Calculated properties

monoclinic Ta$_{3}$Nb$_{4}$VN$_{8}$ in Cm
functional: r²SCAN
lattice constant a: 16.23 Å
lattice constant b: 2.927 Å
lattice constant c: 7.626 Å
density: 10.58 g/cm³
mean distance to the nearest neighbour: 2.187 Å
β of the conventional cell: 111.0 °

Ti4MoAl3 in Cm, -3% biaxial strain in the (100) plane, other dimensions held
functional: PET-OMAD-S (machine-learned potential)
energy relative to the unstrained cell: 27.02 meV/atom
mean in-plane stress, positive in tension: -9.746 GPa

tetragonal AgIn$_{4}$ in I4/mmm
functional: SevenNet-l3i5 (machine-learned potential)
volume: 25.3 Å³/atom

L10 NiZn in P4/mmm
functional: LDA
density of states within about 0.2 eV of the Fermi level: 0.278 states/eV per atom
mean Fermi velocity: 8.133 10⁵ m/s

trigonal AlB$_{3}$N$_{4}$ in P3m1, (11-20) biaxial strain, ε = +2%
functional: PBE
electron effective mass: 0.81 m_e

InAl2PAs2 in I-4m2
functional: GLLB-SC
electron effective mass: 0.15 m_e

cubic Y$_{4}$Sb$_{2}$Te$_{3}$ in P-43m
functional: PET-MAD-S 1.6 (machine-learned potential)
remark: without LO-TO splitting
highest zone-center phonon: 187 cm-1

monoclinic ordered GaP$_{0.375}$As$_{0.625}$ in P2
functional: PBEsol
hole mass (harmonic mean over directions): 0.129 m_e

YSc4N5 in I4/m
functional: PBEsol
lattice constant a: 7.190 Å
lattice constant c: 4.567 Å
density: 4.765 g/cm³
mean distance to the nearest neighbour: 2.210 Å
shortest distance from Sc to its first shell of neighbours: 2.192 Å
longest distance from Sc to its first shell of neighbours: 2.288 Å

monoclinic ordered TiSi$_{0.5}$Ge$_{0.5}$ in P2/m, [100] axis strained uniaxially by -1.2%
functional: PBE
longest distance from Si to its first shell of neighbours: 2.908 Å
mean transverse strain: 0.299 %

trigonal YScInN$_{3}$ in P3m1, (0001) biaxial strain, ε = +3%
functional: PBE
energy relative to the unstrained cell: 26.53 meV/atom
mean in-plane stress, positive in tension: 10.31 GPa

monoclinic La₂NiRuO₆ in P2₁/c
functional: PBE+U
magnetic moment: 0.00 μB/atom

Zn2ScAl3O8 in R-3m
functional: PBE
calculated smallest direct gap: 3.688 eV

hexagonal GaBNAs in P-6m2
functional: PBE+D3(BJ)
calculated band gap: 0.64 eV

trigonal ZrSnS$_{4}$ in P3m1
functional: rev-vdW-DF2
lattice constant a: 3.670 Å
lattice constant c: 23.55 Å
density: 4.089 g/cm³
mean distance to the nearest neighbour: 2.579 Å

4H-Ge in P63/mmc
functional: LDA
volume: 21.8 Å³/atom
measured: Ge (Fd-3m): volume = 22.63 Å³/atom (298 K, diffraction)

tetragonal LaSnPt$_{2}$ in P4/mmm
functional: PET-MAD-S 1.6 (machine-learned potential)
lowest optical phonon at the zone centre (negative if imaginary): -56.14 cm⁻¹

monoclinic Zr$_{2}$Mo$_{5}$CrN$_{8}$ in P2/m
functional: LDA
remark: doubtful: it includes the strain energy of another functional's geometry
formation energy: -1.06 eV/atom

wurtzite GaP in P6$_{3}$mc
functional: revPBE+D3(BJ)
shear modulus (Hill average): 49.37 GPa
Young's modulus (Hill average): 124.9 GPa
elastic constant C11: 161.0 GPa
elastic constant C12: 60.08 GPa
elastic constant C13: 41.25 GPa
measured: GaP (zincblende, F-43m): shear modulus = 58 GPa (isotropic polycrystal average), Young's modulus = 142.9 GPa (isotropic polycrystal average)

cubic ordered Sn$_{0.5}$Si$_{0.5}$O$_{2}$ in F-43m
functional: r2SCAN0
calculated band gap: 6.07 eV

triclinic CHfSiO$_{6}$ in P1, (100) biaxial strain, ε = +1%
functional: PET-OMat-S+D3(BJ) (machine-learned potential)
volume: 12.1 Å³/atom

Al2AsSb in P3m1
functional: WC
elastic constant C13: 30.37 GPa
elastic constant C33: 125.5 GPa
elastic constant C44: 25.81 GPa
Poisson's ratio (Hill average): 0.274
Vickers hardness (empirical estimate): 4.836 GPa
longitudinal speed of sound in a polycrystal: 5.109 km/s

trigonal ordered In$_{0.5}$Sc$_{0.5}$N in P3m1, in the unit cell of InGaN$_{2}$
functional: PBEsol
mean distance to the nearest neighbour: 2.042 Å
mean distance from the Sc site to its 4 nearest neighbours: 2.029 Å

cubic Li$_{2}$AgPb in F-43m
functional: r²SCAN
volume: 18.8 Å³/atom
measured: volume = 18.61 Å³/atom (diffraction)

trigonal Cu$_{2}$MgSnS$_{4}$ in P-3m1, at 2 gigapascals
functional: AM05
density of states within about 0.2 eV of the Fermi level: 0.504 states/eV per atom

hexagonal SrGa$_{2}$ in P6/mmm, +1.6% strain along [1-100], no Poisson relaxation
functional: PBEsol
lowest optical phonon at the zone centre (negative if imaginary): 70.35 cm⁻¹

orthorhombic VMnB$_{4}$ in Pmmm, (100) plane strained biaxially by +2.4%, remaining dimensions unchanged
functional: PBE
density of states within about 0.2 eV of the Fermi level: 0.469 states/eV per atom
spin polarisation near the Fermi level: 11.19 %
largest spin moment on one atom: 1.864 μB
energy relative to the unstrained cell: 16.68 meV/atom
mean in-plane stress, positive in tension: 13.85 GPa

orthorhombic Pb$_{11}$Bi in Pmm2, [001] axis strained uniaxially by +0.8%
functional: PBEsol
density: 11.52 g/cm³

orthorhombic MnCoPtNi in Pmmm, (001) biaxial strain, ε = +3%
functional: LDA
magnetic moment: 1.02 μB/atom

triclinic RuAg$_{4}$ in P-1
functional: PBEsol
remark: not the ground state
density of states within about 0.4 eV of the Fermi level: 0.838 states/eV per atom
largest spin moment on one atom: 1.077 μB

monoclinic ordered CoNiGe$_{0.5}$Si$_{1.5}$ in Pm
functional: RPBE
density of states within about 0.2 eV of the Fermi level: 0.419 states/eV per atom

orthorhombic AsNbO$_{4}$ in Pnna
functional: MACE-MPA-0+D3(BJ) (machine-learned potential)
highest zone-centre vibration of the computed cell: 888.1 cm⁻¹